DFT results

- BaCaLi2P2 (P-3m1, trigonal): r2SCAN ΔEf -1.1 eV/atom
- Ba2CdWO6 (I4/m, tetragonal): PBEsol (remark: doubtful: two programs disagree under PBEsol) hole conductivity effective mass (directional harmonic mean) 0.967 m_0
- Hf4Nb4NiPd3 (I4mm, tetragonal): rMS-RPBEl (remark: doubtful: it includes the strain energy of another functional's geometry) ΔEf -0.4 eV/atom
- Sc3RuAl3Sn2 (P-62m, hexagonal): MACE-MPA-0 (machine-learned potential) ΔEf -0.6 eV/atom
- Rb2SeCl4IBr (I4mm, tetragonal), (110) biaxial strain, ε = +2.4%: SCAN+rVV10 strain energy Es 2.136 meV/atom, average in-plane stress (tensile positive) 0.567 GPa
- ordered Sc0.875In0.125N (I4/mmm, tetragonal): HSE06 average volume per atom 11 A^3/atom
- BaBSe3 (P1, triclinic): PBEsol lowest zone-center optical phonon frequency (negative if imaginary) 43.72 cm⁻¹, ⟨ε∞⟩ 6.093, directionally averaged long-wavelength refractive index 2.468
- YNiC2 (Amm2): PBEsol+DMFT calculated energy band gap 0.0 eV
- Ti3Si4C7 (R3m, rhombohedral): BEEF-vdW hole conductivity effective mass (directional harmonic mean) 0.769 m_0, Hill-averaged shear modulus GH 72.04 GPa, VRH-averaged elastic modulus E 190.9 GPa, C11 352.5 GPa, C12 101.1 GPa
- Co2FeSi (Fm-3m), -2.4% uniaxial strain along [001]: PBEsol+DMFT calculated energy band gap 0.0 eV
- NbMoS3Se (P3m1): GFN1-xTB (tight binding) (remark: doubtful: it relaxed to a cell whose proportions differ from the given one's by over 8%) average volume per atom 17 A^3/atom
- half-Heusler TiIrSb (F-43m, cubic): PET-OMAD-S (machine-learned potential) Hill-averaged shear modulus GH 45.04 GPa, VRH-averaged elastic modulus E 124.6 GPa, C11 228.4 GPa, C12 152.6 GPa, C44 50.54 GPa, polycrystalline Poisson's ratio ν (Hill average) 0.383
- MoMn2Al (Fm-3m, cubic), ε_biax = -4.5% in the (001) plane, all other strains zero: r2SCAN (remark: doubtful) avg. NN distance rNN 2.580 Å, minimum first-shell distance around Mn 2.580 Å, maximum first-shell bond length around manganese 2.580 Å
- L12 Pt3In (Pm-3m, cubic), [001] axis strained uniaxially by +1.2%: WC calculated energy band gap 0.0 eV; vs experiment: unstrained Pt3In (Cu3Au type, Pm-3m): band gap = 0 eV (a metal, no gap)
- AuAlS2 (R-3m, rhombohedral), (0001) biaxial strain, ε = -1%: PBEsol average volume per atom 19 A^3/atom
- Ga5AlAs2Sb4 (P3m1, trigonal): r2SCAN average volume per atom 27 A^3/atom
- Li2GeS3 (lithium metathiogermanate) (Cc, monoclinic): HSE06 (remark: doubtful) CBM effective mass 1.13 m_0
- 2H-SnS2 (P-3m1), -3% biaxial strain in the (0001) plane: rev-vdW-DF2 (remark: without LO-TO splitting) highest Γ-point phonon frequency 350 cm⁻¹; vs experiment: unstrained SnS2 (P-3m1): highest zone-centre phonon = 339 cm⁻¹ (single crystal, room-temperature far-infrared reflectivity)
- Co4RuWSi4 (Cmmm, orthorhombic): MACE-MPA-0 (machine-learned potential) bulk modulus 209 GPa
- Sc2Al2AsS3 (Imm2, orthorhombic): optB86b-vdW DOS near EF (about ±0.4 eV) 0.525 states/eV per atom
- PtCu2 (I4/mmm): PBEsol average volume per atom 13 A^3/atom
- ZrNbS3Te (P3m1, trigonal): rVV10 C33 46.07 GPa, C44 6.61 GPa, polycrystalline Poisson's ratio ν (Hill average) 0.300
- Pt2Au3 (R-3m, rhombohedral), (0001) biaxial strain, ε = +2%: PBEsol DOS near EF (about ±0.2 eV) 0.485 states/eV per atom, average in-plane stress (tensile positive) 4.853 GPa
- Ti4InN2S (P-6m2): HSE06 calculated energy band gap 0.0 eV
- CaAc2O4 (I4/mmm): r2SCAN ΔEf -3.3 eV/atom
- FeGeF6 (R-3): r2SCAN ΔEf -2.5 eV/atom
- NaTl2GaF6 (P-3m1, trigonal): r2SCAN calculated density 5.743 g/cc, avg. NN distance rNN 2.121 Å, a-axis lattice constant 6.000 Å, cell length c 5.708 Å, mean Na-site bond distance (CN = 6) 2.316 Å
- YIn2GaN4 (P3m1, trigonal): PBEsol lowest zone-center optical phonon frequency (negative if imaginary) 56.91 cm⁻¹
- CsCl-type TiRu: optB86b-vdW (remark: without LO-TO splitting) highest Γ-point phonon frequency 226 cm⁻¹
- Sc8Li3Mg (Cm): r2SCAN calculated density 2.430 g/cc, avg. NN distance rNN 3.058 Å, a-axis lattice constant 6.736 Å, unit-cell edge length b 10.29 Å, cell length c 8.155 Å, ∠(a, c) of the conventional cell 101.9 deg
- CsInW2O8 (P-3m1, trigonal), ε_biax = -3% in the (10-10) plane, all other strains zero: HSE06+BSE electron–hole binding energy of the lowest direct excitonic state 2.249 eV, E_opt (first bright exciton) 4.686 eV, BSE refractive index at 589 nm 1.794
- TiNH (F-43m, cubic), +3% shear deformation between [001] and [110]: HSE06 (remark: without LO-TO splitting) highest Γ-point phonon frequency 1244 cm⁻¹